Simulation summary

Compound, Symmetry, System, Theory, Remark, Result
tetragonal CsPdCu4AuP2, No. 123, -, r2SCAN, -, bulk modulus 51 GPa
monoclinic BaHf2S4, No. 11, -, r2SCAN, -, shear modulus 32 GPa; Young's modulus 82 GPa
Ag2Ru2O7, Fd-3m, (111) surface, r2SCAN, -, surface energy 0.96 J/m2
orthorhombic AgMgF3, No. 62, -, r²SCAN+rVV10, -, volume 11.7 Å³/atom
LaO(O3), Pcca, -, r2SCAN, the magnetic order is undecided, magnetic moment 0.20 μB/atom
monoclinic ordered Cs0.5Rb0.5CO2, No. 14, (111)-oriented surface, r²SCAN+rVV10, perhaps lowered by a distortion, surface energy 0.34 J/m2
orthorhombic TmLu3Al8, No. 47, -, r2SCAN, -, "spin polarisation of the current, negative for the minority spin 0.00 %; lowest plasma frequency of any direction 4.15 eV; highest plasma frequency of any direction 6.07 eV; resistivity times mean free path 16.4 10⁻¹⁶ Ω m²; resistivity times mean free path, along the best axis 11.2 10⁻¹⁶ Ω m²; resistivity times mean free path, along the worst axis 21.8 10⁻¹⁶ Ω m²"
rhombohedral bismuth telluride, No. 166, -, r²SCAN+rVV10, -, "barrier to sliding 2.91 meV/Å²; barrier to sliding, at the harder gap if there are two 2.91 meV/Å²"
ZrSn, P4/mmm, -, r2SCAN, -, magnetic moment 0.00 μB/atom
Pt3In2, Pnma, -, r2SCAN, -, volume 18.4 Å³/atom
orthorhombic Cs2NaGdH4F2, No. 44, -, an estimate of Ce³⁺'s light (PBEsol ΔSCF and a learned potential's force constants), -, estimated Stokes shift of Ce³⁺ 0.33 eV; estimated width of each of Ce³⁺'s two emission bands at 300 K 324 meV
TiNbReHg, P4/nmm, -, r2SCAN, -, density 12.48 g/cm³; energy above competing phases 55 meV/atom; cohesive energy 5.00 eV/atom; states at Fermi level 0.62 per eV per atom
Tl2GeO3, P-1, -, HSE06, -, formation energy -1.21 eV/atom
tetragonal Cu2NiAl, No. 139, "(001)-oriented surface, spin polarisation off", PBEsol, -, surface energy 1.84 J/m2
Sc4Zr3O12, R-3, -, HSE06, -, magnetic moment 0.00 μB/atom
trigonal Cs2Sc6GeTe8, No. 162, -, "r²SCAN+rVV10, with faces that a learned potential relaxed and DFT didn't", -, "formation energy of a 5 nm particle, from slabs that a learned potential relaxed and DFT didn't -1.278 eV per atom"
KLaCo3Ge3, P4/nmm, -, r²SCAN+rVV10, -, elongation of the equilibrium shape 1; flatness of the equilibrium shape 7.76; share of the equilibrium shape on its main form of face 79 %; mean surface energy of the equilibrium shape 0.35 J/m²; formation energy of a 5 nm particle -0.235 eV per atom; sphericity of the equilibrium shape 0.51
cubic Mg2Sn3O8, No. 212, -, HSE06, -, computed band gap 4.29 eV
HfOsIrAl, F-43m, -, r2SCAN, -, bulk modulus 243 GPa
tetragonal Sc3VO, No. 123, -, r2SCAN, -, largest atomic moment 2.99 μB; magnetisation 0.00 T; size of the spin polarisation at Fermi level 0.00 %; lead of parallel spins over the best other order -189 meV per magnetic atom
hexagonal La3ZnAlS7, No. 173, -, r²SCAN+rVV10, -, shear modulus 32 GPa; Young's modulus 81 GPa
Nd4TeSe5, I-4, -, r2SCAN, -, bulk modulus 57 GPa
trigonal KAuIn2S4, No. 164, -, r²SCAN+rVV10, -, bulk modulus 58 GPa
orthorhombic MgAl2Si2O8, No. 64, -, HSE06, -, computed band gap 6.64 eV
monoclinic ordered Na0.5Li1.5Si2O5, No. 12, -, HSE06, -, computed least direct gap 6.19 eV
rhombohedral CdIn4Sb4Se, No. 160, -, r²SCAN+rVV10, -, computed band gap 0.05 eV
PdSbAs, P213, interstitial H, r²SCAN+rVV10, -, binding energy of one added H atom -0.65 eV; volume that one added H atom takes up 8.6 Å³; change of the cell's net moment with one H atom added 0.00 μB
trigonal Li12Pt9Al26Si, No. 164, (01-11)-oriented surface, r²SCAN+rVV10, -, surface energy 1.20 J/m2
orthorhombic ScNi, No. 63, pH: 7, "a Pourbaix diagram (r²SCAN, with tabulated energies of ions and oxides)", -, "driving force to decompose in water at pH 7 and 1.23 V 5.51 eV per atom; share of its atoms other than O and H that dissolve or leave as gas at pH 7 and 1.23 V 50 %; volume of the solids with oxygen that it turns into at pH 7 and 1.23 V, over its own 0.9"
hexagonal AlHf3N2, No. 194, (10-12)-oriented surface, r2SCAN, -, surface energy 2.04 J/m2
monoclinic RbSiF5, No. 8, -, r²SCAN+rVV10, -, volume 18.6 Å³/atom
trigonal Rb4Hf4SnO12, No. 164, -, r2SCAN, -, density 7.47 g/cm³; energy above competing phases 16 meV/atom